DFT results

AM05 predicts that ordered InAs0.5Sb0.5 in No. 156 has a cell volume per atom of 31.6 Å^3/atom.
PET-OMat-S (machine-learned potential) predicts that GaBN2 in R3m (at 5 GPa) (remark: without LO-TO splitting) has a highest optical phonon frequency at Γ of 1070 cm-1.
DFT (PBE) predicts that In3 Li2 Pb1 Sn2 in No. 47 has a density of 6.682 g/cm^3, an average nearest-neighbour interatomic distance of 3.227 Å, an a-axis lattice constant of 4.518 Å, a unit-cell edge length b of 4.705 Å, a lattice parameter c of 9.387 Å and an average distance from the Li site to its 12 nearest neighbors of 3.281 Å.
r2SCAN meta-GGA gives Ag2 In1 Tm1 in No. 225 a ΔEf of -0.29 eV per atom.
DFT (PBEsol) gives O5 V1 W1 in No. 31 (in the ferromagnetic phase) a cell volume per atom of 12.6 Å^3/atom.
GFN1-xTB (tight binding) predicts that 3R-MoSSe in No. 160 ((0001) biaxial strain, ε = -1%) (remark: doubtful: it relaxed to a cell whose proportions differ from the given one's by over 8%) has an E(ε) − E(0) of 1.974 meV per atom and an average in-plane stress (tensile positive) of -1.738 GPa.
DFT (PBEsol) gives O6 Pb2 Ru1 Zr1 in No. 12 (remark: doubtful: it includes the strain energy of another functional's geometry) a ΔEf of -1.77 eV per atom.
PET-OMat-S (machine-learned potential) predicts that Bi1 Mn2 O6 Sb1 in No. 8 (remark: without LO-TO splitting) has a highest optical phonon frequency at Γ of 612 cm-1.
MACE-MPA-0 (machine-learned potential) gives D022 TaAl3 in No. 139 (remark: without LO-TO splitting) a highest optical phonon frequency at Γ of 366 cm-1.
PET-OMat-S (machine-learned potential) predicts that Al1 As1 Ca2 Cd2 in No. 174 has a ΔEf of -0.50 eV per atom.
r2SCAN meta-GGA gives Ba2 Cu1 Se3 in No. 174 a DOS near EF (about ±0.2 eV) of 0.997 states/eV per atom.
PBE0@PBE gives Al3B5N8 in Pmm2 (at 4.5 GPa) a calculated energy band gap of 4.98 eV.
PET-OMat-S (machine-learned potential) gives Co3 Mn2 S2 in No. 166 ((0001) biaxial strain, ε = -1.5%) an E(ε) − E(0) of 3.240 meV per atom and an average in-plane stress (tensile positive) of -2.570 GPa.
DFT (PBEsol) predicts that NiAgIr2 in P4mm has a ΔEf of 0.16 eV per atom.
DFT (PBEsol) predicts that Nb1 P1 in No. 109 ((110) biaxial strain, ε = -1.5%) has a cell volume per atom of 15.3 Å^3/atom.
DFT (PBE) gives O9 Pb3 Ti2 Zr1 in No. 35 (+2.25% [010]/[100] shear strain) (remark: doubtful) an electron effective mass m* of 1.15 m_e.
DFT (PBE) predicts that Al1 Ga2 In3 N6 in No. 156 has a calculated lowest direct band-gap energy E_dir of 0.296 eV.
PBE0 predicts that La2YScO6 in P3m1 has a calculated lowest direct band-gap energy E_dir of 5.664 eV.
LDA (VWN) predicts that S2 Se2 Ta1 W1 in No. 156 has a DOS near EF (about ±0.2 eV) of 0.436 states/eV per atom.
DFT-LDA gives S4 W1 Zr1 in No. 12 (P = 3 GPa) a DOS near EF (about ±0.4 eV) of 0.543 states/eV per atom.
DFT (PBEsol) predicts that Hf1 O5 W1 in No. 6 has a ΔEf of -2.67 eV per atom.
HSE06@PBE predicts that Al2AsP in R3m has a calculated lowest direct band-gap energy E_dir of 2.997 eV.
PBE+D3 predicts that nitratine (NaNO3) ((0001) biaxial strain, ε = -2.4%) has a cell volume per atom of 12.4 Å^3/atom. Experimentally, unstrained NaNO3 (R-3c) has a volume of 12.48 Å³/atom (293 K, diffraction).
MACE-MPA-0 (machine-learned potential) gives Bi1 Nb1 O4 in No. 65 a wavenumber of the lowest-lying optical phonon at the Brillouin zone centre (negative if imaginary) of -175.2 cm-1.
r2SCAN meta-GGA gives Ga1 Se1 in No. 140 (uniaxial [110] strain of -2.4%) an a-axis lattice constant of 7.726 Å, a lattice parameter c of 6.290 Å, a density of 5.264 g/cm^3, an average nearest-neighbour interatomic distance of 2.606 Å, a d_min(Ga–first shell) of 2.424 Å and a maximum distance from Ga to its first-shell neighbors of 3.298 Å. In the lab, unstrained Ga1 Se1 (hexagonal) shows a density of 5.03 g/cm³ (300 K).
GW (G₀W₀@PBE) gives Mo2 S2 Se1 Te1 in No. 156 (remark: doubtful) a calculated energy band gap of 0.71 eV.
r2SCAN meta-GGA gives Cd1 Cu2 Hf1 O4 in No. 164 a ΔEf of -1.52 eV per atom.
r2SCAN meta-GGA predicts that Mg3SnSe2Te2 in Pmmm has an a-axis lattice constant of 4.103 Å, a unit-cell edge length b of 5.987 Å, a lattice parameter c of 8.252 Å, a density of 4.954 g/cm^3 and an average nearest-neighbour interatomic distance of 2.872 Å.
vdW-DF-cx predicts that N2 Si1 Zn1 in No. 187 has a cell volume per atom of 11.5 Å^3/atom.
DFT (PBE) gives SiGe7 in Pmm2 (+0.75% shear strain between [100] and [010]) a wavenumber of the lowest-lying optical phonon at the Brillouin zone centre (negative if imaginary) of 72.26 cm-1.
EAM (force field) gives Co1 Cu5 Ni4 in No. 187 ((0001) biaxial strain, ε = +1.5%) a cell volume per atom of 11.8 Å^3/atom.
DFT (PBE) predicts that Al2 Co1 Ni1 in No. 123 has a DOS near EF (about ±0.2 eV) of 0.594 states/eV per atom and an average band velocity magnitude at EF of 3.464 10⁵ m/s.